Ba2ZrTiO6 (space group P4mm), +1.5% biaxial strain in the (110) plane by PET-OMAD-S (machine-learned potential) → V/N 14 Å³/atom
rhombohedral Al₃ScO₆ (space group R32, No. 155), ordered R32 structure with 38% unlike-atom pairs by PBEsol → V/N 9 Å³/atom
AuCuSn2 (space group Pmma) by LDA → V/N 20 Å³/atom
MnCoPt3Ni3 (space group P-4m2), -0.75% biaxial strain in the (001) plane by LDA → V/N 12 Å³/atom
rhombohedral InNaS₂ (space group R3̄m, No. 166), (0001)-plane biaxial strain: -1.2% by PET-OMat-S+D3(BJ) (machine-learned potential) → V/N 20 Å³/atom; vs experiment: unstrained InNaS2 (R-3m): volume = 20.76 Å³/atom (diffraction)
orthorhombic HfP₂S₆ (space group Fdd2, No. 43) by revPBE → V/N 29 Å³/atom
tetragonal AlFeLa₂O₆ (space group P4/mmm, No. 123), at 4.5 GPa by PBE → V/N 11 Å³/atom
monoclinic ZnMg₂Cl₆ (space group C2/m, No. 12), (001)-plane biaxial strain: +1% by PBE+D3(BJ) → V/N 22 Å³/atom
tetragonal NiCaAs (space group I4₁md, No. 109) by PBE → V/N 19 Å³/atom
W2Co2CuAl3 (space group Pmmm) by EAM (force field) (remark: doubtful: it relaxed to a cell whose proportions differ from the given one's by over 8%) → V/N 15 Å³/atom
FeNiB2 (space group Pmn21), -1% biaxial strain in the (001) plane by PET-OMAD-S (machine-learned potential) → V/N 8 Å³/atom
monoclinic Cd₂SSe (space group Cm, No. 8) by PET-OMAD-S (machine-learned potential) → V/N 26 Å³/atom
hexagonal MoVN₂ (space group P6̄m2, No. 187) by PBEsol → V/N 9 Å³/atom
orthorhombic NbZr₂N₃ (space group Immm, No. 71) by PBE → V/N 12 Å³/atom
HfV3Si4 (space group Pmm2), -1% biaxial strain in the (100) plane by PBE → V/N 14 Å³/atom
tetragonal Bi₂GaTl (space group P4/mmm, No. 123), at 3 GPa by PET-MAD-S 1.6 (machine-learned potential) → V/N 27 Å³/atom
orthorhombic tungsten monophosphide, (001)-plane biaxial strain: +0.75% by PET-OMAD-S (machine-learned potential) → V/N 14 Å³/atom; vs experiment: unstrained WP (Pnma): volume = 14.39 Å³/atom (diffraction)
CuAu-ordered Ga₂SbAs, (100)-plane biaxial strain: +2.25% by revTPSS → V/N 27 Å³/atom
SeS2 (space group C2), at 1 GPa by PBE+D3(BJ) → V/N 22 Å³/atom
marcasite-type cobalt diantimonide, (010)-plane biaxial strain: -2% by PBEsol → V/N 19 Å³/atom
tetragonal CGSe (space group I4₁/amd, No. 141) by LDA → V/N 17 Å³/atom; vs experiment: CuGaSe2 (I-42d): volume = 21.76 Å³/atom (293 K, diffraction)
tetragonal CdSc₆B₂Sb (space group P4/mmm, No. 123), ε_[001] = +2.4%, uniaxial by PBEsol → V/N 20 Å³/atom
monoclinic GaAl₂Au₃S₆ (space group Cm, No. 8) by PBEsol → V/N 22 Å³/atom
Nb3Ta3PtAl (space group R3), +1.5% biaxial strain in the (0001) plane by r²SCAN → V/N 18 Å³/atom